Formula & Symmetry & System & experiment & Theory & Remark & Result \\
\hline
Lu4AlNbO10 & Cc, #9 & biaxial ε∥ = +4.5%, (001) plane & - & AM05 & - & calculated E_gap 3.77 eV \\
CdZn2O3 & Imm2, #44 & biaxial ε∥ = -0.75%, (001) plane & - & PBEsol & - & a-axis lattice constant 3.277 Å; cell length b 9.939 Å; unit cell dimension c 4.786 Å; crystallographic density Dx 6.204 g cm⁻³; mean NN distance 1.998 Å; shortest Zn nearest-neighbour distance 1.956 Å \\
NiPtS2 & P-3m1, #164 & - & - & PBEsol & - & average DOS within approximately ±0.2 eV of the Fermi level 0.607 states/eV per atom; average vF 3.360 10⁵ m/s \\
ordered AlP0.5As0.5 & Pmn2_1, #31 & - & - & PBEsol & doubtful & static dielectric constant 11.1 \\
zinc-blende InAs & F-43m & - & highest zone-centre phonon 216.3 cm⁻¹ (Raman line scan) & PET-OMat-S (machine-learned potential) & without LO-TO splitting & maximum zone-center phonon frequency (no LO-TO splitting) 199 cm-1 \\
TiOCl & - & sheet & - & PBEsol & - & mean NN distance 2.125 Å; thickness excluding van der Waals radii 4.918 Å; a-axis lattice constant 3.214 Å; cell length b 3.977 Å; mean bond length between the Ti site and its 4 nearest neighbours 2.025 Å \\
PbZnTe2 & P3m1, #156 & - & - & r2SCAN & doubtful: it includes the strain energy of another functional's geometry & ΔEf -0.40 eV/atom \\
ordered In0.125Ga0.625Al0.25Se & P3m1, #156 & +3% biaxial (0001) strain at constant perpendicular cell length & - & PBE+D3(BJ) & - & mean NN distance 2.522 Å; shortest Ga nearest-neighbour distance 2.464 Å; longest Ga bond length in the first coordination shell 2.625 Å \\
Hf2ZrNbO8 & Pmm2, #25 & biaxial ε∥ = -0.75%, (001) plane & - & PBEsol & - & calculated E_gap 0.00 eV \\
MoCu2Al & F-43m, #216 & - & - & SevenNet-0 (machine-learned potential) & - & volume per atom 13.5 Å³ per atom \\
Be4La2YScO10 & P1, #1 & -3% axial strain along [001] at fixed cross-section & - & revPBE & - & calculated minimum direct energy gap 4.359 eV \\
CrB4 (chromium tetraboride) & Immm, #71 & +3% biaxial (010) strain at constant perpendicular cell length & - & PBEsol & - & mean NN distance 1.850 Å; shortest B nearest-neighbour distance 1.778 Å; longest B bond length in the first coordination shell 1.860 Å \\
Ge2ZrTiO6 & P4/mmm & at 8 GPa & - & SevenNet-0 (machine-learned potential) & - & volume per atom 12.5 Å³ per atom \\
argutite (germania) & - & initial symmetry Pnnm & - & PBEsol & - & total energy with respect to the rutile-type structure 0.000 meV per atom \\
GaAl2AsSb2 & Imm2 & at 4.5 GPa & - & PET-OMat-S (machine-learned potential) & - & min. optical phonon freq. at Γ (imag. as negative) 54.22 cm-1 \\
CdSnO2 & P4mm, #99 & external pressure of 4.5 GPa & - & HSE06@PBE & - & calculated minimum direct energy gap 1.376 eV \\